{"formula": "GaAlNP", "sg": "P3m1", "case": "Fe substituting for Ga, 1 in 9", "xc": "LDA", "remark": "doubtful: it includes the strain energy of another functional's geometry", "substitution energy [eV]": 1.69}
{"formula": "FeAs2", "sg": "Pnnm", "case": "(010) surface, 18.0 Å film", "xc": "MS2", "remark": "doubtful: it includes the strain energy of another functional's geometry", "surface formation energy [J m-2]": 1.54}
{"formula": "ZnHg₂Te₃(010) surface", "sg": "Imm2", "case": "6.9 Å thick", "xc": "rSCAN", "ionization energy [eV]": 5.26}
{"formula": "CdO", "sg": "F-43m", "xc": "RPBE", "volume [Å³/atom]": 17.7, "measured": "CdO (Fm-3m): volume 12.94 Å³/atom (diffraction)"}